Simulation summary

Cr2Pb3O8 (C2/c), bands: r2scan; constrained RPA (on r2SCAN's bands without spin); Hubbard parameter U of the frontier d bands in the constrained random-phase approximation 2.8 eV; Hund's exchange JH of the frontier d bands from constrained RPA 0.35 eV; U_cRPA/W for the frontier d states 3.37; ratio (cost of electron transfer between two ions)/(orbital broadening by hopping) 2.84
CuBiSeBr2 (Cmcm), ISPIN = 1; HSE06+D3; calculated smallest direct band-gap energy Eg,dir 1.28 eV; ρ 7.12 g/cm3
VCu2NaSe4 (Ama2); r2SCAN+rVV10; ρ 4.65 g/cm3; formation energy with respect to competing phases 32 meV/atom; atomization energy per atom 3.83 eV atom⁻¹
PZO (Amm2); DFT (r2SCAN); calculated band gap Eg 3.12 eV
Lu4Sr3O9 (C2/m); DD-RSH-CAM with spin-orbit coupling; calculated band gap Eg 6.07 eV
samaria (P63); DFT (r2SCAN) (remark: 4f moments left out); total magnetic moment per atom 0.00 Bohr magnetons per atom
Ag5RbSe3 (P4/nbm); r2SCAN+rVV10; cell volume per atom 22.2 Å³ per atom [experiment: volume 22.83 Å³/atom (diffraction)]
Ir2UCaGe6 (P4mm); DFT (PBE); total magnetic moment per atom 0.00 Bohr magnetons per atom
Fe2CaAsN (Cmcm), double counting: fixed, kelvin: 600; PBEsol+DMFT at 600 K with a fixed double counting; share of the density of states projected onto magnetic ions at the poorer gap edge in dynamical mean-field theory (0 if there is no gap or a wide band sets it) 0.0 %
Ni10Na3O20 (P-1); r2SCAN+rVV10; E_f -1.17 eV atom⁻¹
GeSi7 (I-42m); DFT (PBE); ρ 2.69 g/cm3; formation energy with respect to competing phases 7 meV/atom; atomization energy per atom 4.45 eV atom⁻¹
AlAuMnLi (F-43m); DFT (r2SCAN); total magnetic moment per atom 1.00 Bohr magnetons per atom
VBa3O5 (P4/mmm); r2SCAN+U; largest atomic magnetic moment 0.78 μB; μ0M 0.00 T; energy of the lowest non-ferromagnetic order relative to the ferromagnetic state -55 meV per magnetic atom
CoTcO3 (R3c); DFT (r2SCAN); E_f -1.44 eV atom⁻¹
NiMgSi (Imma), ISPIN = 1; DFT (r2SCAN); bulk modulus K 133 GPa
Ba2NiH6 (Cmce); DFT (r2SCAN); cell volume per atom 13.7 Å³ per atom
KIF2 (R-3m); DFT (PBE); cell volume per atom 27.6 Å³ per atom
Ba2IF3 (P-3m1); r2SCAN+rVV10; calculated band gap Eg 5.42 eV
(C2H3N)2(Br2) (C2/m); r2SCAN+rVV10; cell volume per atom 13.2 Å³ per atom
ZrFeI (P-3m1); r2SCAN+rVV10; ρ 6.37 g/cm3; formation energy with respect to competing phases 127 meV/atom; atomization energy per atom 4.62 eV atom⁻¹; density of states at the Fermi level 0.14 per eV per atom
PdAgCs2Br5 (P4/mmm); r2SCAN+rVV10; ρ 4.86 g/cm3; formation energy with respect to competing phases 8 meV/atom; atomization energy per atom 3.02 eV atom⁻¹
antiperovskite BiSr3N; r2SCAN+rVV10; total magnetic moment per atom 0.00 Bohr magnetons per atom
BaNaH3 (I4/mcm); DFT (r2SCAN); cell volume per atom 15.7 Å³ per atom
NaAuF6 (P42/mcm), no spin; DFT (PBE); cell volume per atom 15.0 Å³ per atom
PdMg4O5 (C2/m); DFT (PBE); ρ 4.65 g/cm3; formation energy with respect to competing phases 79 meV/atom; atomization energy per atom 4.69 eV atom⁻¹
SrGa2Ge4 (Cmc21); hybrid DFT (HSE06); calculated band gap Eg 0.00 eV
AuCs2Sb (Cmcm); DFT (r2SCAN); ρ 5.70 g/cm3; atomization energy per atom 2.47 eV atom⁻¹
calcite-type VBO3 (R-3c); r2SCAN+U; cell volume per atom 9.0 Å³ per atom [experiment: volume 8.64 Å³/atom (diffraction)]
iron(III) oxide (I-4m2); DFT (PBE); E_f -1.15 eV atom⁻¹ [experiment: Fe2O3 (trigonal, R-3c): formation enthalpy -824 kJ/mol]
RhScGe (Pnma); DFT (r2SCAN); total magnetic moment per atom 0.00 Bohr magnetons per atom
VK2Br4F2 (I4/mmm); r2SCAN+U; current spin polarization P (maximized over direction) 0.0 %; largest altermagnetic splitting between spin-up and spin-down bands 0.00 eV; average altermagnetic (AM) splitting of opposite-spin bands 0.000 eV
Ni12Mg2Lu2As3 (R-3m); DFT (r2SCAN); cell volume per atom 13.1 Å³ per atom